Simulation summary

HSE gives Ni4 Pb1 Sc1 (Cmmm) a calculated E_gap of 0.00 eV. BLYP predicts that As1 P1 S4 Sc6 (C2/m) has a density of states within about 0.4 eV of the Fermi energy of 0.481 states/eV per atom. GGA-PBEsol gives Al1 Ga1 P2 (R-3m) (biaxially strained by +1% in the (0001) plane) an ε_zz (z normal to the (0001) plane) of -0.368 %. B1WC gives Cs2 Ge1 Hg1 Se4 (I-42m) a calculated E_gap of 2.59 eV. r2SCANh gives PdSiS3 (C2/m) a calculated E_gap of 2.08 eV. MACE-MPA-0 (machine-learned potential) predicts that Ag1 Ga1 Sc1 (P-6m2) has a lowest q = 0 optical phonon frequency ν_opt (minus sign if imaginary) of 67.42 cm^-1. r2SCAN+D3(BJ) gives Hf1 S4 V1 (P-6m2) (lattice fixed to that of WHfS4) a density of states within about 0.2 eV of the Fermi energy of 0.078 states/eV per atom, a DOS spin polarization near E_F of 75.03 % and a maximum site-projected spin moment of 1.079 μ_B. GGA-PBEsol predicts that Ba4In2AlGaO10 (Imm2) has an E_f of -2.44 eV atom⁻¹. MACE-MPA-0 (machine-learned potential) predicts that Au1 Cu1 K2 Te2 (P-6m2) has an E_f of -0.64 eV atom⁻¹. DFT-LDA predicts that Ba3 O8 Ta2 (R-3m) (remark: doubtful: it includes the strain energy of another functional's geometry) has an E_f of -3.24 eV atom⁻¹. r²SCAN predicts that Pt1 Ta4 (C2/m) has a volume of 17.3 Å3/atom. HSE12s predicts that Dy1 Ir1 Si3 (I4mm) has a volume of 16.8 Å3/atom. Measurements on unstrained Nb1 O4 Sc1 (monoclinic wolframite-type, P2/c) find a band gap of 4.8 eV (powder, UV-vis diffuse reflectance). GW (G0W0@PBEsol) predicts that Nb1 O4 Sc1 (C2/m) ((001) plane strained biaxially by +2.4%, remaining dimensions unchanged) has a calculated E_gap of 5.04 eV. EAM (force field) predicts that Co1 Ni1 Ta1 (Imma) (remark: doubtful: the cell and its end members may not have kept one structure) has an alloy formation enthalpy from the Fd-3m parent compounds TaCo2 and TaNi2 of 0.891 meV atom⁻¹. GGA-PBEsol gives In2 Mo1 Ti3 (P4/mmm) a Poisson's ratio (Voigt–Reuss–Hill average) of 0.302, a polycrystalline longitudinal sound velocity of 5.225 km/s, a v_t (polycrystal) of 2.782 km/s and an elastic-constant Debye temperature T_D of 356.4 K. r²SCAN predicts that Ba2 Co1 O3 (Immm) has an a of 3.863 Å, a cell parameter along the b axis of 4.023 Å, a crystallographic density D_x of 6.281 g/cm3, a mean nearest-neighbour distance of 2.169 Å and a mean Co–neighbor distance (4 nearest neighbors) of 1.944 Å.